Task: estimate the r2SCAN result for barium magnesium silver silicide (BaMg2AgSi) (I4mm, No. 107) (remark: doubtful: the average over energy may be far from the value at the Fermi level itself, and can even change the other way).
Answer: D(E) averaged from about 0.2 eV below to about 0.2 eV above E_F 0.417 states/eV per atom

Task: estimate the MACE-MPA-0 (machine-learned potential) result for barium aluminum oxide (Ba3Al2O6) (I4/mmm, No. 139).
Answer: formation energy -2.85 eV per atom
Experimentally, Ba3Al2O6 (Pa-3) has a formation enthalpy of -3522.5 kJ/mol, or -3.3189 eV/atom (298 K).

Q: What does r2SCAN+D3(BJ)-ATM give for C7H6ClN3O4S2 (P1, No. 1) ((001)-plane biaxial strain: +1.5%, cell clamped out of plane) (remark: doubtful)?
A: The hole conductivity effective mass (directional harmonic mean) is 6.807 m0.

Task: estimate the r2SCAN result for Fe5Co2Pt2Ni (P4mm) (+2.4% biaxial strain in the (100) plane).
Answer: D(E) averaged from about 0.2 eV below to about 0.2 eV above E_F 0.626 states/eV per atom, spin polarization P close to the Fermi level -56.05 % and largest local spin magnetic moment μ_spin 3.208 μ_B

Q: What does LDA give for intermetallic CoIr (P3m1, No. 156)?
A: The theoretical band gap is 0.00 eV.

Q: What does HSE06 give for Ag2CoO2Se2Sr2 (I4/mmm, No. 139)?
A: The largest local spin magnetic moment μ_spin is 2.634 μ_B.
In experiments on it, the ordered moment is 3.7 μB (for Co, 5 K, powder neutron diffraction).

Task: estimate the PET-OMat-S (machine-learned potential) result for SrVF6 (Fm-3m).
Answer: cell volume per atom 20.1 Å3/atom

Q: What does PBEsol give for intermetallic MoPt2Al4 (R-3m, No. 166) (lattice fixed to that of CrPt2Al4)?
A: The elastic stiffness constant C33 is 297.6 GPa, the elastic stiffness constant C44 is 70.25 GPa, the Poisson's ratio from the Hill-averaged bulk and shear moduli is 0.316, the polycrystalline longitudinal sound velocity is 5.598 km/s, the speed of sound (shear waves, polycrystal) is 2.903 km/s and the Debye characteristic temperature from elastic data is 391.3 K.

Q: What does mBJ give for thallium gallium telluride (TlGaTe2) (Ama2, No. 40) (lattice fixed to that of CsGaTe2)?
A: The hole conductivity effective mass (directional harmonic mean) is 0.884 m0.
When unstrained TlGaTe2 (I4/mcm) is measured, the hole mass is 0.73 m_e (Hall effect analysis).

Task: estimate the PET-MAD-S 1.6 (machine-learned potential) result for intermetallic Pd7Hg (Fm-3m, No. 225) (remark: without LO-TO splitting).
Answer: highest phonon wavenumber at q = 0 (without LO–TO splitting) 213 cm^-1

Task: estimate the HSEsol result for intermetallic SrHgIn3 (I4mm, No. 107).
Answer: D(E) averaged from about 0.2 eV below to about 0.2 eV above E_F 0.224 states/eV per atom

Q: What does GFN1-xTB (tight binding) give for 4H-CSi (P6_3mc, No. 186) (shear strain of +1.5% between the [1-100] and [11-20] directions)?
A: The theoretical minimum direct band gap is 3.089 eV.
In the lab, unstrained CSi (cubic, F-43m) shows a smallest direct gap of 6.0 eV (300 K).

Q: What does WC give for tungsten nitride (W3N) (P6_322, No. 182)?
A: The D(E) averaged from about 0.2 eV below to about 0.2 eV above E_F is 0.538 states/eV per atom.

Task: estimate the HSE06 result for WCo2 (C2/m) (at 6 GPa).
Answer: cell volume per atom 11.5 Å3/atom

Q: What does PET-OMAD-S (machine-learned potential) give for fluorite-type H2Pd?
A: The shear modulus (VRH average) is 26.71 GPa, the Young's modulus (Voigt–Reuss–Hill average) is 76.34 GPa, the Poisson's ratio from the Hill-averaged bulk and shear moduli is 0.429, the polycrystalline longitudinal sound velocity is 5.061 km/s, the speed of sound (shear waves, polycrystal) is 1.783 km/s and the Debye characteristic temperature from elastic data is 313.2 K.

Q: What does PBEsol give for CdHg4Se2Te3 (C2/m)?
A: The D(E) averaged from about 0.2 eV below to about 0.2 eV above E_F is 0.480 states/eV per atom.

Q: What does PBEsol give for AuCuS (Cmcm)?
A: The formation energy is -0.08 eV per atom.

Q: What does TM give for mercury tin selenide (Hg3Sn2Se5) (I4/mmm, No. 139)?
A: The theoretical band gap is 0.00 eV.

Q: What does r2SCAN give for intermetallic CoPtCu6 (P-6m2, No. 187) (lattice fixed to that of CoPtNi6)?
A: The net magnetization is 0.21 μB/atom.

Q: What does r2SCANh give for magnesium scandium aluminum telluride (MgScAlTe4) (I-4, No. 82) (-0.5% uniaxial deformation along [110])?
A: The theoretical band gap is 2.20 eV.

Q: What does r2SCAN give for alpha-O5V2 (Pmmn, No. 59) (shear strain of +1.5% between the [001] and [010] directions)?
A: The mean NN distance is 1.697 Å, the min. V–1NN distance is 1.590 Å and the longest V–neighbour distance in the first coordination sphere is 2.034 Å.

Q: What does PBEsol give for hafnium titanium nitride (Hf3TiN2) (Amm2, No. 38) ((001)-plane biaxial strain: +1%)?
A: The theoretical band gap is 0.00 eV.

Q: What does HSE06 give for CrAs2Se6 (R3)?
A: The theoretical band gap is 0.00 eV.

Task: estimate the PET-OMAD-S+D3(BJ) (machine-learned potential) result for As2Se4SnTe (P1, No. 1).
Answer: formation energy -0.03 eV per atom